Computed values

[MACE-MPA-0 (machine-learned potential)] IrBa2O4 [I4/mmm, #139], -1.5% uniaxial strain parallel to [110]: average volume per atom = 15.9 A^3/atom
[rVV10] HP1-SiS2 [P21/c], at 2 GPa: average volume per atom = 21.3 A^3/atom; vs expt.: SiS2 (I-42d) at ambient pressure: volume 21.34 Å³/atom (diffraction)
[MS-PBEl] Ta2AlC MAX phase [P63/mmc], -3% biaxial strain in the (11-20) plane: average volume per atom = 13.7 A^3/atom
[DFT (LDA)] RuWTa2 [Fm-3m, #225]: average volume per atom = 15.6 A^3/atom
[PET-MAD-S 1.6 (machine-learned potential)] Ca3SiO [Imma], -1% biaxial strain in the (001) plane: average volume per atom = 20.4 A^3/atom; vs expt.: unstrained Ca3SiO (Pnma): volume 20.98 Å³/atom (diffraction)
[mBEEF] AlGa2InSb2As2 [Cm, #8], -1% uniaxial strain parallel to [001]: average volume per atom = 27.2 A^3/atom
[DFT-PBEsol] Ca4Sr2TeSe5 [C2, #5]: average volume per atom = 27.7 A^3/atom
[PET-OMat-S (machine-learned potential)] AlMn3V2 [Cmmm, #65]: average volume per atom = 12.3 A^3/atom
[GFN1-xTB (tight binding)] GeSiC2 [R3m, #160]: average volume per atom = 12.2 A^3/atom
[DFT-PBEsol] Zn4MgSeTe4 [Imm2, #44], -2.4% uniaxial strain parallel to [001]: average volume per atom = 27.6 A^3/atom
[HSE06+D3] LaH2Br [R-3m]: average volume per atom = 18.7 A^3/atom
[r2SCAN+D3(BJ)] beta-GaSe [P63/mmc, #194], P = 1 GPa: average volume per atom = 23.8 A^3/atom; vs expt.: GaSe (P63/mmc) at ambient pressure: volume 24.24 Å³/atom (diffraction)
[CHGNet 0.3.0 (machine-learned potential)] AlGa2P3 [P3m1, #156], under biaxial strain of -1% in the (0001) plane: average volume per atom = 20.7 A^3/atom
[DFT-r2SCAN] IrN2 [P21/c, #14], -0.75% uniaxial strain parallel to [100]: average volume per atom = 9.1 A^3/atom
[SevenNet-l3i5 (machine-learned potential)] AgAl3Ba2 [R-3m, #166]: average volume per atom = 26.9 A^3/atom
[DFT-r2SCAN] Mg3TaNb2N6 [C2/m]: average volume per atom = 10.4 A^3/atom
[DFT-r2SCAN] Ag3Ga [P-6m2, #187]: average volume per atom = 17.0 A^3/atom
[PET-OMAD-S (machine-learned potential)] Ag2Cu3Ni [P-3m1, #164], +2% uniaxial strain parallel to [0001]: average volume per atom = 13.2 A^3/atom
[DFT-r2SCAN] Al4N3P [Cm, #8]: average volume per atom = 12.6 A^3/atom
[DFT (LDA)] AgYSe2 [P2/m, #10]: average volume per atom = 24.3 A^3/atom
[DFT-r2SCAN] In4AuAgSc6 [I4/mmm, #139]: average volume per atom = 21.5 A^3/atom
[DFT-r2SCAN] Cd2PbSiPAs3 [P1]: average volume per atom = 26.1 A^3/atom
[PET-OMat-S (machine-learned potential)] Hg4MgSTe4 [I-4m2, #119], P = 4.5 GPa: average volume per atom = 31.1 A^3/atom
[DFT-r2SCAN] InPt2Al [Pmm2, #25]: average volume per atom = 18.4 A^3/atom